Calculated properties

Crystal	Symmetry	System	Functional	Remark	Average volume per atom [A^3/atom]	experiment
Fe2Mn3Pt2Ni	Pmm2	+3% biaxial strain in the (001) plane	DFT-PBEsol	-	12	-
cubic Fe3CrTe4	P-43m	-	DFT (r2SCAN)	doubtful	26	-
trigonal Cd3Mg3Se2Te4	P3m1	-	hybrid DFT (HSE06)	-	32	-
trigonal Ga2MnV3C2	P3m1	-	DFT-PBEsol	-	11	-
tetragonal CoFeCaC2	I-4m2	-	hybrid DFT (HSE06)	-	11	-
α-AlTi3C2	-	-1% (11-20) biaxial strain	hybrid DFT (HSE06)	-	12	-
orthorhombic Ni3CoPt4Mn	Imm2	-	DFT (r2SCAN)	-	13	-
rhombohedral CuInSe	R-3m	-	DFT-PBEsol	-	23	CuInSe (F-43m): volume 16.16 Å³/atom (diffraction)
Gd2S3-type Sc2O3	-	-	SevenNet-0 (machine-learned potential)	-	10	Sc2O3 (Ia-3): volume 11.96 Å³/atom (diffraction)
kyanite (Al2SiO5)	P-1	-1.2% (100) biaxial strain	DFT-PBEsol	-	9	unstrained Al2SiO5 (P-1): volume 9.13 Å³/atom (diffraction)
BaMnAs2O8	C2/m	-	DFT-PBEsol	-	14	-
rhombohedral Nb4Ti3N7	R-3m	at p = 1.5 GPa	DFT-PBEsol	-	10	-
tetragonal NiPt2Sc	I4/mmm	-	rev-vdW-DF2	-	15	-
CaPdF5	Immm	-	SevenNet-0 (machine-learned potential)	doubtful: it relaxed to a cell whose proportions differ from the given one's by over 8%	16	-
tetragonal AlAu5	P4/mmm	-	MS-B86bl	-	17	-
tetragonal PdUAs2	P4/nmm	-	MACE-MPA-0 (machine-learned potential)	-	19	-